Computed values

Task: estimate the r²SCAN result for cubic Ti3SnO (Pm-3m, #221).
Answer: V/N 14.9 A^3/atom

Task: estimate the r²SCAN result for LaHf3N4 (R-3m).
Answer: V/N 12.9 A^3/atom

Task: estimate the r²SCAN result for Sc2Pd (Fd-3m).
Answer: V/N 20.1 A^3/atom

Task: estimate the r²SCAN result for tetragonal Rb2KZn2F7 (I4/mmm, #139).
Answer: V/N 15.2 A^3/atom

Task: estimate the r²SCAN result for tetragonal HfZr2N4 (I-42d, #122).
Answer: V/N 11.0 A^3/atom

Q: What does r2SCAN+U give for orthorhombic Cu2NiTeO6 (I2_12_12_1, #24)?
A: The V/N is 10.9 A^3/atom.

Task: estimate the r2SCAN+U result for orthorhombic HoAlO3.
Answer: V/N 10.1 A^3/atom
Experimentally, it has a volume of 10.17 Å³/atom (diffraction).

Q: What does r²SCAN give for monoclinic Mn3CoP4 (Pm, #6)?
A: The V/N is 12.1 A^3/atom.

Task: estimate the r²SCAN result for half-Heusler LiMgP.
Answer: V/N 17.9 A^3/atom

Task: estimate the r²SCAN result for tetragonal Ta5Ge3 (I4/mcm, #140).
Answer: V/N 16.5 A^3/atom

Task: estimate the r²SCAN result for tetragonal Ba3CrO5 (I4/mcm, #140).
Answer: V/N 17.3 A^3/atom

Q: What does HSE give for tetragonal Ga2SnTe (I-42d, #122)?
A: The V/N is 30.1 A^3/atom.